Calculated properties

We ran DFT (r2SCAN) on Li2Mn2Al3 [I4/mmm, no. 139] and found that its calculated band gap is 0.00 eV.

We ran DFT (r2SCAN) on CsCdScSe3 [Cmcm] and found that its enthalpy of formation is -1.47 eV atom⁻¹.

When GaBS2 [P6_3mc, no. 186] is calculated with r2SCAN+rVV10, the mass per unit volume is 3.49 g/cc, the energy above the lowest-energy combination of other phases is 264 meV per atom and the E_coh is 4.27 eV atom⁻¹.

When RuOF2 [P6/mmm, no. 191] is calculated with DFT (r2SCAN), the incompressibility is 50 GPa.

When RbAgTe [Pmma, no. 51] is calculated with DFT (r2SCAN), the average volume per atom is 37.7 Å3/atom.

We ran r2SCAN+rVV10 on Pt11Bi16I6 [P4212] and found that its average volume per atom is 27.6 Å3/atom.

We ran r2SCAN+U+rVV10 on the (210) surface of CuReO4 (copper(I) perrhenate) [Pnma, no. 62] and found that its surface formation energy is 0.45 J m⁻².

When the (001) surface of Co3NiGe4 [Pm] is calculated with DFT (r2SCAN), the surface formation energy is 1.94 J m⁻².

When GaI3 (gallium(III) iodide) [Cmc2_1, no. 36] is calculated with hybrid DFT (HSE06), the calculated min. direct gap is 3.36 eV and the calculated band gap in the presence of spin-orbit coupling is 2.92 eV.

We ran DFT (r2SCAN) on Ba3YIn2O4 [P2_1/m, no. 11] and found that its magnetic moment is 0.00 μB per atom.

When Pd4GaAl3 [R3, no. 146] is calculated with DFT (r2SCAN), the average volume per atom is 14.4 Å3/atom.

We ran r2SCAN+rVV10 on the (010) surface of TlI-type AgCl [Cmcm] (remark: about 0.5 eV less on a face of like energy; the crystal distorts in a learned potential) and found that its ionisation potential from a semi-local functional is 6.33 eV and its depth of the conduction band minimum below the vacuum level in semilocal DFT is 5.34 eV. Experiment gives AgCl (Fm-3m) an ionisation energy of 7.55 eV (UPS) and an electron affinity of 3 eV.

When SnAs7 [R-3m, no. 166] is calculated with r2SCAN+rVV10, the enthalpy of formation is -0.01 eV atom⁻¹.

When Th4TiN5 [Pmmn, no. 59] is calculated with DFT (r2SCAN), the G is 101 GPa and the Young's modulus E is 258 GPa.

We ran DFT (r2SCAN) on BaTiN2 [Cmce, no. 64] and found that its enthalpy of formation is -1.50 eV atom⁻¹.

When Ti39N41 [P-3m1, no. 164] is calculated with DFT (r2SCAN), the G is 195 GPa and the Young's modulus E is 480 GPa.

When red lead (Pb3O4) (face: (0 0 1)) is calculated with r2SCAN, with faces that a learned potential relaxed and DFT didn't, the E_f (5 nm NP, from slabs relaxed by MLIP, not DFT) is -1.082 eV atom⁻¹.

When ScFe3Si2 [P6/mmm, no. 191] (elements: metals) is calculated with DFT (r2SCAN), the E_form of the lowest-energy stoichiometric antisite pair is 2.22 eV.

We ran r2SCAN+U on SrNiO2 [Pmmm, no. 47] and found that its average volume per atom is 13.4 Å3/atom. When SrNiO2 (Cmcm) is measured, the volume is 14.34 Å³/atom (diffraction).

When CuSb [P6_3/mmc, no. 194] is calculated with DFT (r2SCAN), the mass per unit volume is 7.99 g/cc, the energy above the lowest-energy combination of other phases is 40 meV per atom, the E_coh is 3.18 eV atom⁻¹ and the DOS at E_F is 0.44 per eV per atom.

When Rb4SeS3 [P31m, no. 157] is calculated with r2SCAN+rVV10 (remark: with most of the surface rearranged), the mean surface energy of the equilibrium morphology is 0.31 J m⁻² and the Wulff shape flatness is 1.

When Rb4La4Ta7ReO28 [P1] is calculated with r2SCANh, the enthalpy of formation is -3.10 eV atom⁻¹.

We ran DFT (r2SCAN) on zircon scandium orthovanadate and found that its average volume per atom is 11.7 Å3/atom. Measurements on it find a volume of 11.72 Å³/atom (diffraction).

We ran DFT (r2SCAN) on ScNbGe [P4/nmm, no. 129] and found that its average energy of a set of vacancies is 2.42 eV.